Crystal; Space group; Case; Theory; Remark; Result; experimental value
MgZnPtO₄; Imma, orthorhombic; (211) surface plane; r²SCAN; -; E_surf 1.59 J m-2; -
Bi₂MgTe₄; C2/m, monoclinic; -; HSE06 with spin-orbit coupling; -; "Eg,dir − Eg (HSE06+SOC) 0.00 eV; spin–orbit lowering of the HSE06 gap Eg 0.62 eV"; -
MgAu₂HfO₄; P2/c, monoclinic; -; r²SCAN; -; net magnetization 0.00 μB/atom; -
AlVSi₇O₁₈; P1, triclinic; -; r2SCAN+rVV10; -; "shear modulus 37 GPa; modulus of elasticity 82 GPa"; -
Cs₃TiS₃; Cmce, orthorhombic; -; r²SCAN; -; calculated Eg 0.87 eV; -
CoVO₄; Cc, monoclinic; -; r2SCAN+U; -; volumetric mass density 5.16 g/cm^3; -
NdCu₃Ni₄O₁₂; R-3, rhombohedral; -; r²SCAN; 4f moments left out; net magnetization 0.00 μB/atom; -
Cu₂CoSiS₄; I-42m, tetragonal; -; r2SCAN+rVV10; -; calculated Eg 0.53 eV; -
Ta3W5Mo4; C2/m; (111) surface; r²SCAN; -; E_surf 3.59 J m-2; -
SrAg₇FeV₇F₄₈; Cm, monoclinic; -; r2SCANh; the magnetic order is undecided; net magnetization 0.06 μB/atom; -
TiRu₃Ga₃; Cmcm, orthorhombic; -; r²SCAN; -; "volumetric mass density 9.54 g/cm^3; formation energy ΔEcp relative to the most competing phases 25 meV/atom; cohesive energy 5.14 eV atom⁻¹; DOS at the Fermi level 0.39 per eV per atom"; -
Yb3Ga2As2S2; R-3m; -; r²SCAN; -; compression modulus 65 GPa; -
SrRuO₃; Pnma, orthorhombic; -; r²SCAN; -; V/N 12.5 Å³ per atom; volume = 12.08 Å³/atom (diffraction)
BiTeO₄; Cc, monoclinic; F on the O site; the study of a defect in HSE06 (with r2SCAN's lattice and size correction); -; "defect acceptor charge transition level (CTL) relative to EV from the HSE06 hybrid functional 2.32 eV; deepest defect transition level measured from the nearer of the VBM and CBM (HSE06) 1.56 eV; EC − ED of the dopant (HSE06) 1.56 eV"; -
ScB₄; P4/mbm, tetragonal; -; r²SCAN; -; "volumetric mass density 3.12 g/cm^3; formation energy ΔEcp relative to the most competing phases 24 meV/atom; cohesive energy 6.29 eV atom⁻¹; DOS at the Fermi level 0.11 per eV per atom"; -
Ga₂Ge₂O₇; C2/c, monoclinic; -; r²SCAN; -; "EST (hole) 1.01 eV; STH level depth 2.59 eV"; -